Computed values

Calculations on MgZnGaAl3O8 (space group No. 160) (ε_biax = +0.8% in the (0001) plane) with DFT-PBEsol (remark: doubtful) yield a hole mass (harmonic mean over directions) of 1.911 m_e. Calculations on Pb8SSe4Te3 (space group No. 6) with rev-vdW-DF2 yield a volume of 31 Å³/atom. Calculations on Cd3Al (space group No. 123) with DFT-PBEsol yield a density of states within about 0.2 eV of the Fermi level of 0.386 states/eV per atom. Calculations on PdSiC (space group No. 216) (using the NiSiC cell parameters) with DFT-PBEsol yield a mean distance to the nearest neighbour of 2.166 Å and a mean distance from the Pd site to its 8 nearest neighbours of 2.166 Å. Calculations on Sn2Ge5Si5 (space group P3m1) with PET-OMat-S (machine-learned potential) yield an elastic constant C44 of 37.63 GPa, a Poisson's ratio (Hill average) of 0.219, a Vickers hardness (empirical estimate) of 6.347 GPa, a longitudinal speed of sound in a polycrystal of 5.250 km/s, a transverse speed of sound in a polycrystal of 3.151 km/s and an elastic Debye temperature of 358.7 K. With r2SCAN+D3(BJ), we obtain for BaPO2I (space group No. 63) an electron effective mass of 0.97 m_e. With DFT-PBEsol, we obtain for ScAlGaN3 (space group No. 156) a lowest optical phonon at the zone centre (negative if imaginary) of 134.7 cm⁻¹, a mean electronic relative permittivity of 8.001 and a long-wavelength refractive index (mean over directions) of 2.829. With PET-OMat-S (machine-learned potential), we obtain for PbHfO3 (space group No. 99) (ε_[001] = +0.8%, uniaxial) a volume of 15 Å³/atom. As measured, unstrained PbHfO3 (Pbam) has a volume of 13.97 Å³/atom (diffraction). Calculations on Ruddlesden-Popper Sr2ZrO4 (space group No. 139) (ε_biax = -4.5% in the (001) plane) with DFT-PBEsol yield an energy relative to the unstrained cell of 60.56 meV/atom and a mean in-plane stress, positive in tension of -15.48 GPa. With DFT-PBE, we obtain for PbMgSSe (space group No. 25) a formation energy of -0.8 eV/atom. With PET-MAD-S 1.6 (machine-learned potential), we obtain for InGa2As3 (space group No. 156) a formation energy of -0.4 eV/atom. Calculations on SbNbCl8 (space group Cmmm) with PBE0@PBE yield a theoretical smallest direct gap of 2.661 eV. Calculations on B2NP (space group No. 160) with DFT-PBE (remark: without LO-TO splitting) yield a highest zone-center phonon of 971 cm-1. Calculations on In4Al2As5Sb (space group No. 8) (ε_biax = -2% in the (100) plane) with DFT-PBEsol yield a volume of 26 Å³/atom. With hybrid DFT (HSE06), we obtain for Al5GaP6 (space group No. 157) (ε_biax = -0.8% in the (0001) plane) a theoretical smallest direct gap of 2.882 eV. Calculations on LiHAs2O6 (space group R32) with PBE+D3 yield a formation energy of -1.0 eV/atom.